crystal	space group	functional	remark	result	measured
tetragonal Cu2BeGeS4	I-4	HSE06	-	volume 17.3 Å³/atom	-
hexagonal zirconium dichloride	P6_3/mmc	HSE06+D3	-	magnetic moment 0.00 μB/atom	-
rhombohedral KLaTe2	R-3m	Boltzmann equation in the hybrid HSE06	-	share of the lattice thermal conductivity that is tunnelling between modes at 300 K by the Boltzmann equation in HSE06 3.26 %; ratio of the best direction's lattice thermal conductivity to the worst's at 300 K by the Boltzmann equation in HSE06 2.36; lattice thermal conductivity in its worst direction at 300 K by the Boltzmann equation in HSE06 1.21 W/(m K); mean width of the phonons, as a share of their frequency, at 300 K by the Boltzmann equation in HSE06 1.77 %; mean lattice thermal conductivity in HSE06 at 300 K 2.3 W/(m K)	-
Fe2Ti2O7	P-1	r2SCAN+U	-	formation energy -2.55 eV/atom	-
rhombohedral Bi6MoO12	R-3	the Bethe-Salpeter equation (on r2SCAN's bands)	-	binding energy of the lowest singlet exciton by the Bethe-Salpeter equation 0.289 eV; best-polarised oscillator strength of the first bright exciton 0.5 per nm³; total oscillator strength of the first bright exciton 0.32 per nm³; separation of the lowest singlet from the first that isn't dark 0.000 meV; height of the first bright exciton above the lowest singlet 12 meV	-
Hf4C3N	Pm-3m	r²SCAN	-	density 12.94 g/cm³; energy above competing phases 2 meV/atom; cohesive energy 8.03 eV/atom; states at Fermi level 0.16 per eV per atom	-
monoclinic NiTeO4	P2_1/c	Boltzmann equation in the hybrid HSE06	without scattering by spins	ratio of the best direction's lattice thermal conductivity to the worst's at 300 K by the Boltzmann equation in HSE06 1.77; lattice thermal conductivity in its worst direction at 300 K by the Boltzmann equation in HSE06 14.98 W/(m K); mean lattice thermal conductivity at 300 K by the Boltzmann equation in HSE06 19.47 W/(m K); mean lattice thermal conductivity in HSE06 at 300 K in grains of 20 nm 6.4 W/(m K)	-
rhombohedral CdGaAsS	R3m	DD-RSH-CAM with spin-orbit coupling	-	calculated excess of the least direct gap over the band gap by DD-RSH-CAM 0.00 eV	-
orthorhombic Ba3Pd4Tl4	Immm	Meep, on r2SCAN	-	wire-grid extinction ratio at 365 nm 22.8 dB; wire-grid transmittance at 365 nm 66 %	-
O3-NaVO2	-	r²SCAN	-	density 4.26 g/cm³; energy above competing phases -45 meV/atom	-
monoclinic AsSe2	C2	phonons at Γ and the response to a field (r2SCAN+rVV10)	-	static permittivity, as AMSET was given it 13.8; polar phonon's effective energy 19 meV	-
monoclinic Pb2Ti3O8	P2_1/m	r2SCANh	-	volume 13.5 Å³/atom	-
tetragonal NaZn2InTe4	I-4	r2SCAN+rVV10	-	calculated band gap 1.12 eV	-
cubic Rb2KMoCl6	Fm-3m	HSE06	-	birefringence at 193 nm on HSE06's bands 0.014; refractive index at 193 nm on HSE06's bands 2.02	-
cubic indium monotelluride	Fm-3m	PBEsol	-	calculated band gap 0.00 eV	InTe (I4/mcm): band gap 0.22 eV (polycrystal, optical absorption)
A15 V3Co	-	r²SCAN	-	spin polarisation of the current, negative for the minority spin 0.00 %; lowest plasma frequency of any direction 3.56 eV; highest plasma frequency of any direction 3.56 eV; resistivity times mean free path 14.0 10⁻¹⁶ Ω m²; resistivity times mean free path, along the best axis 14.0 10⁻¹⁶ Ω m²; resistivity times mean free path, along the worst axis 14.0 10⁻¹⁶ Ω m²	-
orthorhombic Bi2O2(BO3)	Cmc2_1	r2SCAN+rVV10	-	formation energy -1.64 eV/atom	-
langasite-type SNGS	-	G0W0@r2SCAN, with spin-orbit coupling where it matters, averaged at 300 K, over all directions	-	mean hole mass by G0W0 2.95 mₑ	-
monoclinic Bi4Se5S	C2/m	HSE06	-	calculated band gap 0.51 eV	-
rhombohedral Ca3Pt7B2	R-3m	r²SCAN	-	magnetic moment 0.00 μB/atom	-
CsAl(SeO4)2	P-3	r²SCAN	-	volume 16.0 Å³/atom	-
hexagonal NbMoTe4	P-6m2	r2SCAN+rVV10	the magnetic order is undecided	magnetic moment 0.00 μB/atom	-
Mn2FeSn3	Cmmm	r²SCAN	-	density 7.47 g/cm³; energy above competing phases 18 meV/atom; cohesive energy 3.50 eV/atom; states at Fermi level 0.38 per eV per atom	-
monoclinic Dy2Pd2Ga	C2/c	anisotropic Eliashberg theory in r2SCAN	-	superconducting temperature by anisotropic Eliashberg theory in r2SCAN 0.7 K	-